Simulation summary

Crystal, Space group, System, Method, Remark, Result, measured
Ge4S2TeSe, Pm, -, r2SCAN+rVV10, -, volume 23.6 A^3/atom, -
Mo3TlTe3, P63/m, "(0001) surface, 11.4 Å film", GGA-PBEsol, -, work function 4.58 eV, -
Ge8 Mo2 Ti1 W1, "Pm, no. 6", -, PW91, doubtful: it includes the strain energy of another functional's geometry, enthalpy of mixing ΔH_mix from the Pm end members TiMo₃Ge₈ and TiW₃Ge₈ -0.905 meV per atom, -
Ag1 Al1 Te2, "I4̄2d, no. 122", -, GGA-PBEsol, -, "calculated direct gap Eg,dir 1.219 eV", "band gap 2.27 eV (chalcopyrite, 300 K)"
Co1 Pt1 Si2, "Pmc2₁, no. 26", "Mn substituting for Co (Mn_{Co}), substitution level 1/8", GGA-PBE, -, a-axis length 3.366 Å; unit cell dimension b 6.004 Å; unit-cell parameter c 5.349 Å; avg. dopant–NN distance (10 neighbors) 2.545 Å; change in cell volume per atom 0.260 %, -
Hf1 Si6 Ta2, "C222, no. 21", "neutral vacant Si site (Va_{Si}) (10-fold site), 36-atom supercell, elemental reference states", r²SCAN, -, formation energy E_f 2.59 eV, -
Bi2 S1 Se1 Te1, "R3m, no. 160", "2D slab, 2L", PBE+D3(BJ), -, "calculated direct gap Eg,dir 0.548 eV", -
Ag1 F2 Li1, "P6₃/mmc, no. 194", "(112̄0) slab, 7.3-Å-thick slab", PET-MAD-S 1.6 (machine-learned potential), -, E_surf 0.68 J/m^2, -
face-centered cubic Ti, -, -, PET-OMat-S (machine-learned potential), -, volume 17.2 A^3/atom, Ti (P63/mmc): volume 17.66 Å³/atom (diffraction)
β-Ga2O3, C2/m, "(100) surface, 17.9 Å film", HSE06@PBE, -, calculated band gap 3.98 eV, "bulk Ga2O3 (β, C2/m): optical gap 4.7 eV (single crystal, (100) face, UV transmission)"
Cd1 Mg1 O3 Zn1, "P3m1, no. 156", "(112̄0) slab, 7.9-Å-thick slab", GGA-PBE, -, mean nearest-neighbor separation 1.970 Å; vertical distance between the film's topmost and bottommost nuclei 6.955 Å; minimum nearest-neighbour distance 1.832 Å, -
fcc Au, -, "(111) slab, 21.2-Å-thick slab", PBEsol+D3, doubtful: it includes the strain energy of another functional's geometry, E_surf 1.97 J/m^2, Au (Fm-3m): mean surface energy 1.39 J/m² (polycrystal)
Ga3 In1 O6, "Pc, no. 7", -, GGA-PBE, -, enthalpy of mixing ΔH_mix from the Pbcn end members In₂O₃ and Ga₂O₃ 15.39 meV per atom, -
Cu1 Si2 Zr1, "P4/nmm, no. 129", "(100) slab, 3.7-Å-thick slab", GGA-PBEsol, -, work function 4.70 eV, -
Ni2 P1 S6 Sb1, "P31m, no. 157", -, LDA+U, -, max. atomic spin moment ms 0.862 μB, -
Hf3 S5 Se1, "Cm, no. 8", "2D slab, 2L", r2SCAN+D3(BJ), -, IP 6.39 eV, -